Calculated properties

Compound	Symmetry	System	Theory	Result	experimental value
Ga2Al4O9	C2/c	temperature: 300, bands: hse06, carriers: holes, doping: 19	AMSET (r2SCAN's bands fitted to HSE06's, with spin-orbit coupling)	hole mobility at 300 K (AMSET) 21 cm2/V·s; AMSET hole mobility along the second-best axis at 300 K 14 cm2/V·s; fraction of hole scattering due to polar phonons in the pure crystal at 300 K 96 %; inverse hole lifetime due to polar phonons in the impurity-free crystal at 300 K 36.9 per ps; AMSET carrier mobility at a p-type doping level of 10¹⁹ cm⁻³ and T = 300 K 15 cm2/V·s; AMSET electrical conductivity at 300 K for a hole concentration of 10¹⁹ cm⁻³ 23 S/cm	-
CrB-type YGe	Cmcm	-	r2SCAN	phonon-limited resistivity at 300 K along the most conductive direction (r2SCAN) 13.93 micro-ohm cm; ratio of the largest to the smallest principal resistivity calculated with r2SCAN 6.71; phonon contribution to the resistivity at 77 K (Ziman formula, r2SCAN meta-GGA) 4.37 micro-ohm cm; phonon-limited (1/ρ)(dρ/dT) at T = 300 K from r2SCAN 0.36 % per K; Drude relaxation time at 300 K (r2SCAN) 11.6 fs; Drude plasma frequency calculated with r2SCAN 3.86 eV	-
Mg3Pd3SnSb2	I-4m2	-	r2SCAN	ΔE_f -0.62 eV per atom	-
CaCo2Si2	I4/mmm	-	PBEsol	computed energy band gap 0.00 eV	-
BaPbCl4	P21/m	-	r2SCAN+rVV10	frequency of the lowest-lying optic mode at the zone centre 23 cm⁻¹; max. Gamma-point phonon frequency (incl. LO/TO splitting) 228 cm⁻¹; average frequency of the IR-active modes 39 cm⁻¹	-
SrAgP	P63/mmc	-	PBE	average volume per atom 23.7 Å3/atom	volume = 23.09 Å³/atom (diffraction)
PbBiVO5	P-1	-	HSE06	computed smallest direct band-gap energy E_g,dir 4.06 eV	-
RhF3	R-3c	-	HSE06	computed energy band gap 3.15 eV	-